Q: What does DFT-PBEsol give for magnesium copper oxide (Mg3CuO4) (Pm-3m, #221)?
A: The formation energy is -2.27 eV per atom.

Task: estimate the DFT-PBEsol result for caesium dihydrogen arsenate (Fdd2, #43).
Answer: formation energy -1.46 eV per atom

Q: What does DFT-HSE06 give for Co4GeNi3RuSi3 (Pm, #6) (remark: doubtful)?
A: The formation energy is -0.41 eV per atom.

Measurements on NiHf (Cmcm) find a formation enthalpy of -96.7 kJ/mol (by direct synthesis calorimetry).
Q: What does DFT-r2SCAN give for NiHf intermetallic (P31m, #157)?
A: The formation energy is -0.42 eV per atom.

Q: What does DFT-PBEsol give for Sc6AlN7 (R-3m)?
A: The formation energy is -1.94 eV per atom.

Q: What does DFT (LDA) give for Nb3MoRu2 intermetallic (Cmmm, #65) (remark: doubtful: it includes the strain energy of another functional's geometry)?
A: The formation energy is -0.20 eV per atom.

Q: What does TPSS give for Ge2SiZr3 (C2/c, #15) (remark: doubtful: it includes the strain energy of another functional's geometry)?
A: The formation energy is -0.92 eV per atom.

Task: estimate the DFT-HSE06 result for As5Ge (C2/m, #12).
Answer: formation energy 0.17 eV per atom

Q: What does rVV10 give for AlGa3Ge4Se4 (Pm, #6)?
A: The formation energy is -0.40 eV per atom.

Task: estimate the SevenNet-l3i5 (machine-learned potential) result for Co2AgAl3 intermetallic (P4/mmm, #123).
Answer: formation energy -0.48 eV per atom

Task: estimate the SOGGA result for Ce4Cu4O4Te3S (I4mm) (remark: doubtful: it includes the strain energy of another functional's geometry).
Answer: formation energy -1.79 eV per atom

Task: estimate the AM05 result for WAlO4 (I41/a) (remark: doubtful: it includes the strain energy of another functional's geometry).
Answer: formation energy -2.37 eV per atom

Task: estimate the GAM result for TiTaMoAl (P4mm) (remark: doubtful: it includes the strain energy of another functional's geometry).
Answer: formation energy -0.27 eV per atom

Task: estimate the DFT-HSE06 result for Pd4AgSn intermetallic (C2/m, #12) (remark: doubtful: it includes the strain energy of another functional's geometry).
Answer: formation energy -0.45 eV per atom

Q: What does DFT-HSE06 give for cesium gold bromide (Cs5AuBr4) (I4/mmm, #139)?
A: The formation energy is -1.63 eV per atom.

Task: estimate the DFT-PBEsol result for Sn5Se6 (C2/m).
Answer: formation energy -0.41 eV per atom